Computed values

GdV2Ge2 (space group I4/mmm) was studied in PET-OMat-S (machine-learned potential), where its lowest optical-branch frequency at the BZ center (negative for an imaginary mode) equals 122.6 cm^-1.
CaMgB8 (space group Pmn21) was studied in PBE, where its formation energy equals -0.21 eV per atom.
Within PBEsol, NbSiC2 (space group P3m1) is found to have a volume per atom of 12.1 A^3/atom.
Within PBE, In2Ga2SeTe3 (space group Fmm2) (-2.25% equibiaxial strain in (001), other strain components zero) is found to have a strain energy of 5.967 meV/atom and a mean in-plane stress (negative in compression) of -1.490 GPa.
Pb3SnS4 (space group P4/mmm) (+2.4% equibiaxial strain in (110)) was studied in LAK, where its calculated electronic band gap equals 0.71 eV.
MoCr2Si6 (space group C222) was studied in PBE, where its formation energy equals -0.37 eV per atom.
Within r2SCAN+rVV10, ZrCl4 (space group P2/c) (-3% uniaxial deformation along [100], cell otherwise fixed) is found to have a calculated electronic band gap of 3.94 eV.
Within PBEsol, cubic Cs3Sb (P = 1 GPa) is found to have a volume per atom of 43.1 A^3/atom.
Experiment gives Mg0.25Zn0.75O (alloy, P63mc) a band gap of 3.83 eV (film, optical absorption). Within GW (G0W0 from PBE), ordered Mg0.25Zn0.75O (space group P3m1) (+2% equibiaxial strain in (0001)) is found to have a calculated electronic band gap of 2.63 eV.
Experimentally, unstrained ZnS (6H, P63mc) has a band gap of 3.84 eV. 6H-ZnS (space group P63mc) (uniaxial [0001] strain of -1.5%) was studied in HSE06@PBE, where its calculated lowest direct bandgap equals 3.176 eV.
A sheet of W2MoS3Se3 was studied in PBEsol (remark: doubtful), where its E_vac − E_CBM equals 3.60 eV.
Within HSE06, InSbSeTe2 (space group Cm) (on the lattice of BiSbSeTe2) (remark: doubtful: the step to a band edge, which was taken from another method's bands, may not hold here) is found to have a calculated electronic band gap of 0.46 eV.
Within rev-vdW-DF2, FeB2N3 (space group R32) (-1.6% equibiaxial strain in (0001)) is found to have an a of 4.408 Å, a c-axis length of 18.84 Å, a ρ_calc of 3.754 g cm⁻³, a nearest-neighbor distance averaged over all atoms of 1.499 Å, a shortest bond length from Fe to its first coordination sphere of 1.751 Å and a longest Fe–X distance (X = first-shell neighbor) of 1.751 Å.
TiC (space group P63/mmc) was studied in WC, where its near-Fermi-level density of states (DOS, window half-width ≈ 0.2 eV) equals 0.121 states/eV per atom.
Within GFN1-xTB (tight binding), In4AlP5 (space group R3m) (+2% uniaxial strain along [0001]) is found to have a volume per atom of 25.6 A^3/atom.
NaAuSe (space group P4/nmm) was studied in PET-OMat-S (machine-learned potential), where its lowest optical-branch frequency at the BZ center (negative for an imaginary mode) equals -77.70 cm^-1.
Within r2SCAN, Li4OS (space group P-43m) is found to have a volume per atom of 17.1 A^3/atom.
Within MACE-MPA-0 (machine-learned potential), Li3ScAs2Mo2O14 (space group P-1) is found to have an incompressibility of 67 GPa.
Within LDA, InPS4 (space group I-4) (uniaxial [100] strain of +2%) (remark: doubtful) is found to have a harmonic average of the effective mass of holes over crystal directions of 0.937 m_0.
Within PBE, InGa2P3 (space group Cm) is found to have a ρ_calc of 4.240 g cm⁻³, a nearest-neighbor distance averaged over all atoms of 2.413 Å, an a of 14.87 Å, a cell parameter along the b axis of 3.985 Å, a c-axis length of 9.539 Å and a β angle of the conventional unit cell of 105.8 degrees.
Co2NiSi6 (space group I4/mmm) (-0.8% equibiaxial strain in (110)) was studied in GFN1-xTB (tight binding), where its volume per atom equals 13.9 A^3/atom.
Experiment gives Tl3AsSe3 (R3m) a band gap of 1.3 eV. Within GW (G0W0 from PBE), Tl3AsSe3 (space group R3m) is found to have a calculated lowest direct bandgap of 1.223 eV.
Co2PAs (space group P-6m2) was studied in PET-OMat-S (machine-learned potential), where its volume per atom equals 12.9 A^3/atom.
Within WC, SrO (space group P4/nmm) (remark: doubtful: it includes the strain energy of another functional's geometry) is found to have a total energy with respect to the P63/mmc structure of 185.8 meV/atom.
Within PET-MAD-S 1.6 (machine-learned potential), ordered In0.5Ga0.5N (space group P3m1) (remark: without LO-TO splitting) is found to have an ω_max(Γ) of 659 cm^-1.
ordered GaTe0.5Se0.5 (space group P63mc) (+3% equibiaxial strain in (0001)) was studied in PET-MAD-S 1.6+D3(BJ) (machine-learned potential), where its lowest optical-branch frequency at the BZ center (negative for an imaginary mode) equals 18.49 cm^-1.
Within LDA, Sn2Si3C4Ge (space group R3m) (+1% equibiaxial strain in (0001)) is found to have a near-Fermi-level density of states (DOS, window half-width ≈ 0.2 eV) of 0.091 states/eV per atom, a strain energy of 2.954 meV/atom and a mean in-plane stress (negative in compression) of 3.348 GPa.
Within LDA, TiS (space group P63/mmc) (+2.25% biaxial strain in the (0001) plane, other dimensions held) is found to have a nearest-neighbor distance averaged over all atoms of 2.460 Å, a shortest bond length from Ti to its first coordination sphere of 2.460 Å and a longest Ti–X distance (X = first-shell neighbor) of 2.460 Å.
Within PBEsol, CoRhPt2Cu2 (space group Pmm2) is found to have a volume per atom of 13.0 A^3/atom.
Measurements on Co2MnGa (Fm-3m) find an ordered moment of 3 μB (L21, for Mn). Heusler Co2MnGa (space group Fm-3m) was studied in PBEsol, where its near-Fermi-level density of states (DOS, window half-width ≈ 0.2 eV) equals 0.543 states/eV per atom, its mean magnitude of the group velocity on the Fermi surface equals 1.920 10⁵ m/s, its spin polarization near the Fermi level equals 76.17 % and its maximum spin magnetic moment on a single atom equals 2.659 μB.
Within PET-OMAD-S (machine-learned potential), SnGe2 (space group Pnnm) (remark: doubtful: it relaxed to a cell whose proportions differ from the given one's by over 8%) is found to have a lowest optical-branch frequency at the BZ center (negative for an imaginary mode) of -28.52 cm^-1.
weberite Na2CuCrF7 was studied in r2SCAN, where its calculated band gap on the k-point mesh, which may exceed the true gap (0 if below 0.1 eV) equals 0.49 eV.